Calculated properties

rev-vdW-DF2 run on monoclinic WMoSSe₃ [#6], -1.6% uniaxial strain parallel to [010] finished: volume = 20 Å³ per atom
GW (G₀W₀@PBEsol) run on α-alane (AlH₃), at p = 5 GPa finished: calculated smallest direct gap = 5.029 eV; vs experiment: AlH3 (R-3c) at ambient pressure: optical gap = 3.72 eV (powder, UV-vis diffuse reflectance absorption edge)
r2SCAN run on rhombohedral Ni₂Cu₄Al [#160], (0001) in-plane biaxial strain of -0.8% finished: magnetic moment = 0.1 μB per atom
r2SCAN run on Zr5Se4 [I4/m] finished: density of states within about 0.2 eV of the Fermi level = 0.629 states/eV per atom
HSE06 run on monoclinic In₃Al₂Sb₃As₂ [#8], (001) in-plane biaxial strain of -2% finished: lattice constant a = 14.27 Å, lattice constant b = 4.298 Å, lattice constant c = 10.72 Å, density = 5.228 g/cm³, mean distance to the nearest neighbour = 2.569 Å, shortest distance from In to its first shell of neighbours = 2.620 Å
optB86b-vdW run on C8H32N4O16P4 [I-4], at 2 GPa finished: electron effective mass = 1.16 electron masses
rVV10 run on trigonal Ca₂CdZnO₂S₂ [#156] finished: hole mass (harmonic mean over directions) = 0.582 m_e, shear modulus (Hill average) = 31.24 GPa, Young's modulus (Hill average) = 81.68 GPa, elastic constant C11 = 118.0 GPa, elastic constant C12 = 51.17 GPa
PET-MAD-S 1.6 (machine-learned potential) run on SnGe5S2Se4 [C2/m] finished: bulk modulus = 38 GPa